Calculated properties

With PBE, we obtain for platinum silicide (PtSi) in Fm3̄m, #225 a DOS near EF (about ±0.2 eV) of 0.435 states/eV per atom, a Hill shear modulus of 26.23 GPa, a Hill-averaged Young's modulus of 74.69 GPa and a total energy with respect to the Pnma structure of 343.0 meV atom⁻¹.
With MACE-MPA-0 (machine-learned potential), we obtain for Hf₂ZrNbO₈ (hafnium zirconium niobium oxide) in Pmm2, #25 a minimum optical phonon frequency ω_min at the Γ point (imaginary modes negative) of -57.18 cm⁻¹.
With PBEsol, we obtain for a nanosheet of SnPtSe₄ (tin platinum selenide) a valence band maximum below the vacuum level of 5.4 eV.
With PBE+D3(BJ), we obtain for antimony telluride (Sb₂Te₃) in R3̄m, #166 (+3% axial strain in the [112̄0] direction) a strain energy per atom of 4.306 meV atom⁻¹ and a uniaxial stress (+ tensile, − compressive) of 1.460 GPa.
Calculations on wurtzite magnesium oxide with rigid-ion Morse (force field) yield an average volume per atom of 12 Å³ per atom. Experimentally, MgO (Fm-3m) has a volume of 9.35 Å³/atom (300 K, diffraction).
With GW (G0W0@PBE), we obtain for gallium phosphide (GaP) in R3̄m, #166 ((0001)-plane biaxial strain: +3.6%) a computed Eg^dir of 1.256 eV. Experimentally, unstrained GaP (F-43m) has a smallest direct gap of 2.9 eV (extrapolated to 0 K, photoconductivity).
With LDA, we obtain for a nanosheet of cerium tritelluride (CeTe₃) (biaxially strained in plane by -2%) a mean nearest-neighbor separation of 3.070 Å, an out-of-plane distance between the outermost atoms of 9.028 Å, a distance from tellurium to the closest atom in its first coordination shell of 3.001 Å and a longest Te–neighbour distance in the first coordination sphere of 3.254 Å.
Calculations on MgPb2TeO6 in Fm-3m (+0.75% biaxial strain in the (001) plane) with B3LYP (remark: doubtful: the step to a band edge, which was taken from another method's bands, may not hold here) yield a computed Eg^dir of 4.571 eV.